First-principles data

rhombohedral ZrSHCl in R3m, rhombohedral (uniaxial strain ε = +2.4% along [1-100]) was studied in HSE06+D3(BJ), where its theoretical direct band gap equals 3.032 eV, its total energy per atom referenced to zero strain equals 4.933 meV atom⁻¹ and its σ_uniaxial (tensile > 0) equals 4.029 GPa. Within RS-DDH, CdSiP2 chalcopyrite (uniaxial strain ε = +3.6% along [110]) is found to have a theoretical direct band gap of 1.676 eV. In the lab, unstrained CdSiP2 (chalcopyrite, I-42d) shows a smallest direct gap of 2.71 eV (90 K, thermoreflectance). Within GW (G0W0 from PBEsol), SrCaHf2O6 in Imm2 is found to have a theoretical direct band gap of 5.886 eV. monoclinic KRbLaYTe4 in P2/m, monoclinic (+0.8% isotropic strain within the (001) plane) was studied in r²SCAN+SOC, where its theoretical direct band gap equals 1.645 eV. monoclinic ZrS3 in P21/m, monoclinic (+3% strain along [010], no Poisson relaxation) was studied in r²SCAN-L, where its theoretical direct band gap equals 1.601 eV. In experiments on unstrained ZrS3 (ZrSe3 type, P21/m), the smallest direct gap is 2.57 eV (single crystal, E perpendicular to b, optical absorption). Within HSE, AgInSO5 in C2/c is found to have a theoretical direct band gap of 3.538 eV. chalcopyrite CdGeP2 in I-42d (-1.5% uniaxial strain along [001]) was studied in optB88-vdW, where its theoretical direct band gap equals 0.479 eV. In the lab, unstrained CdGeP2 (I-42d) shows a band gap of 1.8 eV. monoclinic Sb6S3Se2Te4 in Cm, monoclinic (at 3 GPa) was studied in optB88-vdW (remark: doubtful: the gap is so narrow that the bands may be crossed or inverted), where its theoretical direct band gap equals 0.097 eV. Within WC, monoclinic In2Ge2O7 is found to have a theoretical direct band gap of 2.069 eV. As measured, it has a band gap of 4.43 eV. tetragonal TiSi4C5 in I-4, tetragonal (+1.2% isotropic strain within the (001) plane) was studied in r²SCAN, where its theoretical direct band gap equals 2.325 eV. tetragonal Mg2SeTe in I-42d, tetragonal was studied in PBE0-1/3+SOC, where its theoretical direct band gap equals 4.202 eV. monoclinic In3GaSeS3 in Pm, monoclinic was studied in HSE, where its theoretical direct band gap equals 2.528 eV. orthorhombic CsYZnSe3 in Cmcm, orthorhombic was studied in HSE, where its theoretical direct band gap equals 3.131 eV. Experiment gives it a band gap of 2.29 eV (orthorhombic, single crystal, (001) face). hexagonal SnZnS2 in P63mc, hexagonal was studied in HSE, where its theoretical direct band gap equals 2.215 eV. hexagonal RbScO2 in P63/mmc, hexagonal (at 6 GPa) was studied in TPSSh, where its theoretical direct band gap equals 5.040 eV. Within r²SCAN, monoclinic Au2Al2STeSe2 in C2, monoclinic is found to have a theoretical direct band gap of 1.626 eV. Within SOGGA, wolframite-type InTaO4 is found to have a theoretical direct band gap of 3.813 eV. B20 RuSi (+2.25% isotropic strain within the (001) plane) was studied in HSE12s, where its theoretical direct band gap equals 0.760 eV. Measurements on unstrained RuSi (P213) find a band gap of 0.26 eV (electrical transport). RbIrTe2 in P63/mmc (on the lattice of CsIrTe2) was studied in DSH, where its theoretical direct band gap equals 1.634 eV. Within B1WC, trigonal ZnHfN2 in P3m1, trigonal is found to have a theoretical direct band gap of 3.852 eV. Within DFT-LDA, orthorhombic Ba4PCl5 in Immm, orthorhombic is found to have a theoretical direct band gap of 1.504 eV. orthorhombic BTeF in Amm2, orthorhombic was studied in HSE06+D3, where its theoretical direct band gap equals 2.576 eV. Au2CdSiTe4 in I-4 was studied in HSE, where its theoretical direct band gap equals 0.552 eV and its directionally averaged hole effective mass (harmonic mean) equals 0.204 m0. PbCd2S3 in Imm2 was studied in DD-RSH-CAM, where its theoretical direct band gap equals 2.983 eV. hexagonal CaPdO3 in P6322, hexagonal was studied in DFT-LDA, where its theoretical direct band gap equals 1.779 eV. Within HSE, tetragonal Ga3Al2N5 in I-4m2, tetragonal is found to have a theoretical direct band gap of 3.786 eV. Measurements on Al0.4Ga0.6N (alloy, wurtzite, P63mc) find a band gap of 4.22 eV (film, 295 K, optical transmission). Within HSE, rhombohedral In2Ga3P4Sb in R3m, rhombohedral (+1.6% biaxial strain parallel to (0001), zero out-of-plane strain) is found to have a theoretical direct band gap of 0.297 eV, a total energy per atom referenced to zero strain of 6.444 meV atom⁻¹ and a mean in-plane stress σ_∥ (positive = tensile) of 2.576 GPa. trigonal ZrSnPtS6 in P3m1, trigonal (sheared by +1.5% between the [1-100] and [0001] axes) was studied in HSE06+D3(BJ), where its theoretical direct band gap equals 1.834 eV, its total energy per atom referenced to zero strain equals 0.257 meV atom⁻¹ and its shear stress σ_s equals 0.268 GPa. Cd2Hg2ZnSe5 in R3m (+2.4% biaxial strain in the (10-10) plane) was studied in r²SCAN (remark: doubtful: the gap is so narrow that the bands may be crossed or inverted), where its theoretical direct band gap equals 0.052 eV. rhombohedral Cd2Hg5Te7 in R3m, rhombohedral was studied in HISS, where its theoretical direct band gap equals 0.472 eV. monoclinic SnS2 in P21/c, monoclinic was studied in r²SCAN+D3(BJ), where its theoretical direct band gap equals 2.151 eV. In experiments on SnS2 (CdI2 type (C6), P-3m1), the smallest direct gap is 2.88 eV (direct transition, optical absorption). rhombohedral CdHg3Te4 in R3m, rhombohedral (at 1 GPa) was studied in HISS, where its theoretical direct band gap equals 0.613 eV.